We ran DFT-PBEsol on Mg$_2$ZnHgSTe$_3$ (space group Pmm2) and found that its longitudinal speed of sound in a polycrystal is 3.515 km/s, its transverse speed of sound in a polycrystal is 1.724 km/s and its elastic Debye temperature is 186.9 K.
We ran PET-OMAD-S (machine-learned potential) on rocksalt titanium carbide (space group Fm-3m) and found that its longitudinal speed of sound in a polycrystal is 9.839 km/s, its transverse speed of sound in a polycrystal is 5.593 km/s and its elastic Debye temperature is 862.4 K. In the lab, TiC (Fm-3m) shows a longitudinal speed of sound of 10.03 km/s (298 K), a transverse speed of sound of 6.1 km/s (ceramic, 96% dense, pulse-echo ultrasonic) and a Debye temperature of 940 K (from elastic constants, per gram-atom of alloy).
We ran DFT-PBEsol on the sodium lithium silver chloride NaLiAg$_2$Cl$_4$ (space group Pmm2) and found that its longitudinal speed of sound in a polycrystal is 3.723 km/s, its transverse speed of sound in a polycrystal is 1.740 km/s and its elastic Debye temperature is 215.3 K.
We ran PET-OMAD-S (machine-learned potential) on In$_4$GaAlAsP$_5$ (space group Cm) and found that its longitudinal speed of sound in a polycrystal is 4.961 km/s, its transverse speed of sound in a polycrystal is 2.692 km/s and its elastic Debye temperature is 309.9 K.
We ran DFT-PBE on rocksalt scandium nitride and found that its longitudinal speed of sound in a polycrystal is 9.765 km/s, its transverse speed of sound in a polycrystal is 6.033 km/s and its elastic Debye temperature is 877.0 K. When it is measured, the Debye temperature is 721 K.
We ran DFT (LDA) on In$_4$As$_2$PSb (space group P-42m) and found that its longitudinal speed of sound in a polycrystal is 4.088 km/s, its transverse speed of sound in a polycrystal is 2.179 km/s and its elastic Debye temperature is 237.6 K.
When intermetallic PdNi$_2$ (space group I4/mmm) is calculated with DFT-PBE, the longitudinal speed of sound in a polycrystal is 5.281 km/s, the transverse speed of sound in a polycrystal is 2.688 km/s and the elastic Debye temperature is 386.6 K.
When Mg2BiSb3O12 (space group Cmm2) is calculated with DFT-PBEsol, the longitudinal speed of sound in a polycrystal is 6.557 km/s, the transverse speed of sound in a polycrystal is 3.660 km/s and the elastic Debye temperature is 534.6 K.
We ran DFT-PBEsol on W2PN3 (space group Cm) and found that its longitudinal speed of sound in a polycrystal is 6.789 km/s, its transverse speed of sound in a polycrystal is 3.812 km/s and its elastic Debye temperature is 570.0 K.
We ran DFT-PBEsol on CdMgZn2O4 (space group Amm2) and found that its longitudinal speed of sound in a polycrystal is 5.411 km/s, its transverse speed of sound in a polycrystal is 2.300 km/s and its elastic Debye temperature is 325.3 K.
When Zn$_4$Te$_2$SeS (space group P-42m) is calculated with DFT-PBEsol, the longitudinal speed of sound in a polycrystal is 4.218 km/s, the transverse speed of sound in a polycrystal is 2.248 km/s and the elastic Debye temperature is 258.4 K.
We ran GFN1-xTB (tight binding) on cubic gallium phosphide and found that its longitudinal speed of sound in a polycrystal is 5.655 km/s, its transverse speed of sound in a polycrystal is 3.159 km/s and its elastic Debye temperature is 370.7 K. Measurements on GaP (F-43m) find a longitudinal speed of sound of 6.32 km/s (298 K), a transverse speed of sound of 3.75 km/s and a Debye temperature of 460 K (zincblende, 300 K).
We ran vdW-DF-cx on rock-salt CaS (space group Fm-3m) and found that its longitudinal speed of sound in a polycrystal is 6.700 km/s, its transverse speed of sound in a polycrystal is 4.031 km/s and its elastic Debye temperature is 468.4 K.
When the silver aluminum gallium telluride Ag$_2$AlGaTe$_4$ (space group I-4) is calculated with PW91, the longitudinal speed of sound in a polycrystal is 3.560 km/s, the transverse speed of sound in a polycrystal is 1.751 km/s and the elastic Debye temperature is 184.4 K.
When the scandium indium aluminum oxide ScInAl$_2$O$_6$ (space group R3) is calculated with DFT-PBE, the longitudinal speed of sound in a polycrystal is 7.755 km/s, the transverse speed of sound in a polycrystal is 4.374 km/s and the elastic Debye temperature is 665.6 K.
When Ge$_5$C$_3$ (space group P-43m) is calculated with GFN1-xTB (tight binding), the longitudinal speed of sound in a polycrystal is 6.269 km/s, the transverse speed of sound in a polycrystal is 3.572 km/s and the elastic Debye temperature is 476.0 K.
When ZrOS (space group P213) is calculated with DFT-r2SCAN, the longitudinal speed of sound in a polycrystal is 6.685 km/s, the transverse speed of sound in a polycrystal is 3.440 km/s and the elastic Debye temperature is 458.8 K.
When zincblende gallium nitride is calculated with optB88-vdW, the longitudinal speed of sound in a polycrystal is 7.039 km/s, the transverse speed of sound in a polycrystal is 4.059 km/s and the elastic Debye temperature is 588.1 K. Experiment gives GaN (P63mc) a transverse speed of sound of 4.444 km/s (single crystal, average of measured single-crystal elastic constants) and a Debye temperature of 653 K (single crystal, from elastic constants, average of measured single-crystal elastic constants). Experiment gives GaN (wurtzite, P63mc) a longitudinal speed of sound of 8 km/s.
We ran DFT-PBEsol on intermetallic Ru$_3$TiAl$_2$ (space group P-3m1) and found that its longitudinal speed of sound in a polycrystal is 6.734 km/s, its transverse speed of sound in a polycrystal is 3.681 km/s and its elastic Debye temperature is 513.4 K.
When Al2B4PN5 (space group C222) is calculated with MACE-MPA-0 (machine-learned potential), the longitudinal speed of sound in a polycrystal is 10.76 km/s, the transverse speed of sound in a polycrystal is 6.053 km/s and the elastic Debye temperature is 982.5 K.
When Cd6Te5S (space group P31m) is calculated with DFT-PBEsol, the longitudinal speed of sound in a polycrystal is 3.309 km/s, the transverse speed of sound in a polycrystal is 1.565 km/s and the elastic Debye temperature is 164.3 K.
When intermetallic FeW$_3$ (space group Fm-3m) is calculated with MACE-MPA-0 (machine-learned potential), the longitudinal speed of sound in a polycrystal is 4.925 km/s, the transverse speed of sound in a polycrystal is 2.431 km/s and the elastic Debye temperature is 329.4 K.
When Mg2Si (space group Fm-3m) is calculated with DFT-PBE, the longitudinal speed of sound in a polycrystal is 7.653 km/s, the transverse speed of sound in a polycrystal is 4.815 km/s and the elastic Debye temperature is 568.1 K. In experiments on Mg2Si (Fm-3m), the Debye temperature is 570 K (from elastic constants, resonant ultrasound).
When In$_6$Al$_2$As$_5$PSb$_2$ (space group Imm2) is calculated with PET-MAD-S 1.6 (machine-learned potential), the longitudinal speed of sound in a polycrystal is 4.176 km/s, the transverse speed of sound in a polycrystal is 2.241 km/s and the elastic Debye temperature is 244.7 K.